crystal & symmetry & observed & functional & volume per atom [Å3/atom] \\
\hline
inverse perovskite SnSr3O & - & - & HSE06 & 27.6 \\
MoCo3Ni4 & I4/mmm & - & r²SCAN & 11.2 \\
scheelite-type VDyO4 & - & VDyO4 (I41/amd): volume = 13.34 Å³/atom (diffraction) & r²SCAN & 11.8 \\
MnHg2MgTe4 & No. 115 & - & HSE06 & 34.2 \\
Ga2Zn4CaSr5 & No. 156 & - & MACE-MPA-0 (machine-learned potential) & 29.4 \\
LuMoN3 & R3c & - & GGA-PBEsol & 11.9 \\
AgRbI2 & No. 119 & - & r²SCAN & 39.4 \\
Zr3Se2 & I4/mmm & - & GGA-PBEsol & 20.8 \\
InGa3AlSb5 & Cm & - & r²SCAN & 30.2 \\
RhScGe & No. 189 & - & SevenNet-l3i5 (machine-learned potential) & 16.7 \\
YBa2S3 & No. 164 & - & r²SCAN & 28.1 \\
Hf3ZnP & Cmcm & - & GGA-PBEsol & 18.6 \\
Al4MoNb3 & No. 107 & - & GGA-PBEsol & 16.5 \\
In2AgCuSb2S8 & No. 44 & - & BEEF-vdW & 23.2 \\
Ag4AlGa3Se8 & P1 & - & r²SCAN & 24.9 \\
YScPd2Ga2 & P-3m1 & - & r²SCAN & 18.6 \\